{"formula": "Hf3Zr3RuSb2", "sg": "P-62m", "xc": "PET-MAD-S 1.6 (machine-learned potential)", "Voigt–Reuss–Hill shear modulus [GPa]": 50.32, "VRH Young's modulus [GPa]": 131.3, "elastic constant C11 [GPa]": 175.5, "elastic constant C12 [GPa]": 87.61, "elastic constant C13 [GPa]": 84.24, "elastic constant C33 [GPa]": 148.2}
{"formula": "Pd₄NiAuIn₆", "sg": "I4/mmm, #139", "xc": "r2SCAN+rVV10", "density of states within about 0.4 eV of the Fermi energy [states/eV per atom]": 0.288}
{"formula": "La₂InTe", "sg": "Imma, #74", "xc": "PBEsol", "density [g/cm³]": 6.481, "mean nearest-neighbour (NN) spacing [Å]": 3.201, "unit-cell edge length a [Å]": 8.931, "unit-cell parameter b [Å]": 12.87, "c [Å]": 9.278}
{"formula": "CaSnCl₆", "sg": "R3̄, #148", "xc": "PBEsol", "elastic constant C33 [GPa]": 41.81, "elastic constant C44 [GPa]": 18.68, "VRH Poisson's ratio": 0.253, "polycrystalline longitudinal sound velocity [km s⁻¹]": 3.515, "S-wave velocity of the polycrystalline material [km s⁻¹]": 2.023, "Debye temperature (elastic) [K]": 226.0}
{"formula": "Mg₂Zn₂SSe₂Te", "sg": "Amm2, #38", "xc": "MACE-MPA-0 (machine-learned potential)", "remark": "without LO-TO splitting", "highest phonon wavenumber at q = 0 (without LO–TO splitting) [cm^-1]": 295}
{"formula": "ZnTiF₆", "sg": "Fm3̄m, #225", "case": "at 4 GPa", "xc": "PET-MAD-S 1.6 (machine-learned potential)", "average volume per atom [Å3/atom]": 14}
{"formula": "CH₃N₃O₂Se", "sg": "P1̄, #2", "case": "at 8 GPa", "xc": "rVV10", "average volume per atom [Å3/atom]": 9}
{"formula": "RbAg2AuS2", "sg": "C2/m", "case": "C2/m order with 33% unlike pairs", "xc": "r2SCAN+D4", "remark": "doubtful: it includes the strain energy of another functional's geometry", "relative energy vs. the C2/m ordering with 67% heteroatomic pairs [meV per atom]": 8.211}
{"formula": "MnCr₂TiSe₆", "sg": "R3, #146", "xc": "PET-OMat-S (machine-learned potential)", "lowest optical phonon frequency at Γ (imaginary shown as negative) [cm^-1]": 77.75}
{"formula": "La₅Cd₂Sn", "sg": "I4/mcm, #140", "xc": "r2SCAN", "density of states within about 0.4 eV of the Fermi energy [states/eV per atom]": 1.167}
{"formula": "W₃Mo₃Pt₂", "sg": "P4̄m2, #115", "case": "biaxial ε∥ = +2.4%, (001) plane", "xc": "PBEsol", "density of states within about 0.2 eV of the Fermi energy [states/eV per atom]": 0.848, "E_strain [meV per atom]": 16.78, "mean in-plane stress (negative in compression) [GPa]": 7.164}
{"formula": "Ta6CrMo5", "sg": "Immm", "xc": "r2SCAN", "calculated energy band gap [eV]": 0.0}
{"formula": "Pb₂Cr₃As₂O₂", "sg": "I4̄m2, #119", "xc": "LDA", "density of states within about 0.2 eV of the Fermi energy [states/eV per atom]": 0.689, "spin polarization near the Fermi level [%]": 49.08, "largest local magnetic moment (spin contribution) [μB]": 3.004}
{"formula": "TaB₂", "sg": "R3̄m, #166", "xc": "PET-OMat-S (machine-learned potential)", "average volume per atom [Å3/atom]": 10, "experiment": "TaB2 (P6/mmm): volume 8.81 Å³/atom (diffraction)"}
{"formula": "Mn₂Fe₂Ni₃", "sg": "R3m, #160", "xc": "PET-OMat-S (machine-learned potential)", "bulk elastic modulus [GPa]": 131}
{"formula": "Ta₇Cr", "sg": "C2/m, #12", "xc": "PBEsol", "calculated energy band gap [eV]": 0.0}
{"formula": "KNaSr₂Cl₆", "sg": "R3, #146", "case": "(101̄0) plane strained biaxially by -2.4%, remaining dimensions unchanged", "xc": "LDA", "me* [mₑ]": 0.41}
{"formula": "CuFeBi", "sg": "P4/nmm, #129", "case": "under uniaxial strain of +1.6% in the [001] direction", "xc": "PBEsol+DMFT", "largest long-lived d-shell local moment in the paramagnetic state [μB]": 2.042, "max. instantaneous d moment [μB]": 2.436}
{"formula": "GaBr₂", "sg": "C2/m, #12", "case": "at 1.5 GPa", "xc": "LDA", "average volume per atom [Å3/atom]": 27}
{"formula": "CH₃F₂NOS", "sg": "P1̄, #2", "case": "at 0.5 GPa", "xc": "rVV10", "me* [mₑ]": 1.27}
{"formula": "IrPdSi", "sg": "P4/nmm, #129", "case": "using the IrNiSi cell parameters", "xc": "PBEsol", "density of states within about 0.2 eV of the Fermi energy [states/eV per atom]": 0.565}
{"formula": "W₅Rh", "sg": "P4/mmm, #123", "case": "using the Cr₅Rh cell parameters", "xc": "r2SCAN", "density of states within about 0.2 eV of the Fermi energy [states/eV per atom]": 0.710, "Voigt–Reuss–Hill shear modulus [GPa]": 178.0, "VRH Young's modulus [GPa]": 484.8, "elastic constant C11 [GPa]": 772.7, "elastic constant C12 [GPa]": 515.6, "elastic constant C13 [GPa]": 498.4}
{"formula": "Ta₂WMo₆", "sg": "C2/m, #12", "case": "under uniaxial strain of +2% in the [001] direction", "xc": "HSE06", "average volume per atom [Å3/atom]": 16}
{"formula": "NbWCo4", "sg": "F-43m", "xc": "r2SCAN", "average volume per atom [Å3/atom]": 13}